Calculated properties

formula  space group  method  volume per atom [A^3/atom]  experiment
Nb6AgBi  Pm-3, cubic  r2SCAN  18.6  -
ThRu2Be2  Fddd, orthorhombic  r2SCAN  15.7  -
K4Ga2O3(O2)2  C2  r2SCAN  16.5  -
BaPdPtGe2  I-4m2, tetragonal  revTPSS  21.5  -
Ga2GeO5  Pbam, orthorhombic  HSE06  11.6  -
bismuth(III) arsenate (BiAsO4)  C2/c, monoclinic  r2SCAN  11.3  BiAsO4 (P21/c): volume 13.35 Å³/atom (diffraction)
Ag16MnAl7SiB7O32  P1, triclinic  r2SCAN  11.2  -
TaFeB  P-62m, hexagonal  r2SCAN  11.0  -